Computed values

Q: What does sX-LDA give for ordered Cs0.5Rb0.5O [C2/c]?
A: The computed lowest direct band-gap energy E_dir is 3.113 eV.

Task: estimate the DFT-LDA result for lithium metatantalate [Cmmm].
Answer: computed lowest direct band-gap energy E_dir 2.853 eV
In the lab, LiTaO3 (R3c) shows a smallest direct gap of 4.9 eV (298 K).

Q: What does GGA-PBEsol give for ThCu2Sb2 [P-3m1]?
A: The ΔE_f is -0.38 eV atom⁻¹.

Q: What does MACE-MPA-0 (machine-learned potential) give for AlB2-type BaGa2 [P6/mmm]?
A: The V/N is 29.2 Å³/atom.

Q: What does GGA-PBEsol give for aluminum orthotantalate [P21/c]?
A: The V/N is 10.1 Å³/atom.
Measurements on AlTaO4 (C2/m) find a volume of 11.73 Å³/atom (diffraction).

Task: estimate the r²SCAN result for Ta3Cr2 [I4/mmm] (ε_biax = +1.2% in the (001) plane).
Answer: V/N 15.5 Å³/atom

Q: What does GGA-PBEsol give for α-trilithium nitride (ε_biax = +2% in the (0001) plane) (remark: doubtful: two programs disagree under PBEsol)?
A: The lowest zone-center optical phonon frequency (negative if imaginary) is -37.59 1/cm.

Q: What does r²SCAN give for Al2TeO6 [P-31m]?
A: The hole effective mass (harmonic mean over directions) is 0.978 m0.